First-principles data

Within WC, 2H-SiC (-1.5% uniaxial strain along [0001]) is found to have a hole effective mass (harmonic mean over directions) of 0.621 m_0, an E_strain of 4.034 meV per atom and a uniaxial normal stress (compression negative) of -8.182 GPa. When unstrained SiC (4H, P63mc) is measured, the hole mass is 1 m_e (density-of-states). RuFeTe2Se2 in P2/m (+1.5% biaxial strain in the (100) plane, other dimensions held) was studied in PET-OMat-S (machine-learned potential) (remark: without LO-TO splitting), where its highest-frequency Γ mode without LO–TO splitting equals 268 cm-1. Within GW (G0W0 from PBE), 1T-SnSSe is found to have a calculated VBM–CBM gap of 1.59 eV. As measured, SnSSe (alloy, P-3m1) has a band gap of 1.59 eV (nanostructure, diffuse reflectance). Within PBEsol, GeSi2O6 in C2 (+1.6% biaxial strain in the (100) plane, other dimensions held) (remark: doubtful) is found to have a hole effective mass (harmonic mean over directions) of 3.663 m_0. Within LDA, Si4Ge3Sn in Pmm2 is found to have an E_form of 0.05 eV/atom. Cu4In3Sn intermetallic in Pmm2 (+1.2% uniaxial strain along [001]) was studied in PBE (remark: doubtful), where its E_strain equals 0.707 meV per atom. TiO2-II in Pbcn was studied in LDA, where its static dielectric constant κ equals 56.5. Experiment gives TiO2 (rutile, P42/mnm) a static permittivity of 90 (microwave substrate). Within PBEsol, an isolated sheet of platinum palladium sulfide (PtPdS4) (-1.5% biaxial strain in its plane) is found to have a nearest-neighbor distance averaged over all atoms of 2.362 Å, an out-of-plane distance between the outermost atoms of 2.510 Å, a shortest Pt–neighbor distance in the first coordination shell of 2.362 Å and a maximum distance from Pt to its first-shell neighbors of 2.362 Å. Within PBE+D3(BJ), W2SSe3 in P-3m1 is found to have an E_form of -0.65 eV/atom. Within MACE-MPA-0+D3(BJ) (machine-learned potential), MgH4ZnO4 in P2/m is found to have a polycrystalline shear modulus in the Voigt-Reuss-Hill approximation of 28.34 GPa, a Young's modulus E in the Hill approximation of 75.17 GPa and a Poisson's ratio (Voigt–Reuss–Hill average) of 0.326. MnFePtAl intermetallic in F-43m was studied in MACE-MPA-0 (machine-learned potential), where its polycrystalline longitudinal sound velocity equals 5.114 km s⁻¹, its S-wave velocity of the polycrystalline material equals 2.504 km s⁻¹ and its ΘD (elastic) equals 351.3 K. Within LDA, LiAsO2 in P4mm (remark: doubtful) is found to have an electron effective mass of 0.57 m_0.